Simulation summary

Ge3C2 (space group R3m, rhombohedral) | GFN1-xTB (tight binding) | calculated band gap E_g: 0.0 eV
Bi2Te3, sheet | r2SCAN meta-GGA | calculated band gap E_g: 1.3 eV
Fe3NiSi (space group P213, cubic), +3.6% (001) biaxial strain, out-of-plane dimension fixed | DFT (PBEsol) | calculated band gap E_g: 0.0 eV
delafossite InCuO2 | HSE06 hybrid DFT | calculated band gap E_g: 1.5 eV
cubic indium germanate, P = 3 GPa | PBE0@PBE | calculated band gap E_g: 3.9 eV; vs experiment: In2Ge2O7 (C2/m) at ambient pressure: band gap = 4.43 eV
WMoO6 (space group P4mm, tetragonal) | HSE06 hybrid DFT | calculated band gap E_g: 1.2 eV
Na2Bi2S3Se (space group Imm2, orthorhombic), [010] axis strained uniaxially by -1.2% | HSE06@PBE | calculated band gap E_g: 1.1 eV
RbInZr2O6 (space group I-42m, tetragonal), P = 2 GPa | HSE06@PBE | calculated band gap E_g: 3.2 eV
Sn3S2Se4 (space group P3m1) | HSE06 hybrid DFT | calculated band gap E_g: 1.2 eV
NaLiTaNbO6 (space group R3, rhombohedral) | HSE06@PBE | calculated band gap E_g: 5.1 eV
Cu2HgGeS4 (space group I-42m, tetragonal), same cell size and shape as Cu2FeGeS4 | DFT (PBEsol) | calculated band gap E_g: 0.4 eV; vs experiment: unstrained Cu2HgGeS4 (high-temperature orthorhombic, Pmn21): band gap = 1.6 eV
Li5PS4Cl2 (space group Amm2, orthorhombic), -1% (001) biaxial strain | HSE06@PBE | calculated band gap E_g: 3.9 eV
HfCoPt6 (space group P4/mmm) | r2SCAN meta-GGA | calculated band gap E_g: 0.0 eV
FeNiBi2 (space group Cmmm, orthorhombic), [100] axis strained uniaxially by -1.2% | DFT (PBEsol) | calculated band gap E_g: 0.0 eV
WMoSe6 (space group P4/mmm, tetragonal) | revPBE | calculated band gap E_g: 0.0 eV
Si2GeO6 (space group C222) | DFT (PBE) | calculated band gap E_g: 4.5 eV
TlCuO (space group Cmme, orthorhombic) | DFT (PBEsol) | calculated band gap E_g: 0.0 eV
WMoS2Se2 (space group P-6m2, hexagonal), +1.5% (0001) biaxial strain | HSE06@PBE | calculated band gap E_g: 0.8 eV; vs experiment: WMoS2Se2 (alloy, P63/mmc): optical gap = 1.74 eV (nanostructure, UV-Vis absorbance)
gallium(II) selenide (GaSe), two-dimensional (2D) nanosheet | HSE06@PBE | calculated band gap E_g: 2.8 eV
InGaN2 (space group P3m1, trigonal), [11-20] axis strained uniaxially by -2% | PBE0@PBE | calculated band gap E_g: 1.9 eV; vs experiment: In0.5Ga0.5N (alloy, wurtzite, P63mc): band gap = 1.75 eV (film, 295 K, optical absorption)
AgZn2GaO4 (space group P2/m), at 6 GPa | HSE06@PBE | calculated band gap E_g: 2.1 eV
MgZnO2 (space group R-3m, rhombohedral), -2.4% (0001) biaxial strain | HSE06@PBE | calculated band gap E_g: 4.6 eV; vs experiment: Mg0.5Zn0.5O (alloy): band gap = 4.5 eV (film, metastable solid solution)
MoWS4 (space group P-6m2, hexagonal), +1.6% (0001) biaxial strain, out-of-plane dimension fixed | optB88-vdW | calculated band gap E_g: 0.7 eV; vs experiment: unstrained MoWS4 (alloy, P63/mmc): band gap = 1.4 eV (photoluminescence at ambient conditions)
tungsten disulphide (WS2), two-dimensional (2D) nanosheet, both in-plane lattice constants changed by +1.5% | revPBE | calculated band gap E_g: 1.4 eV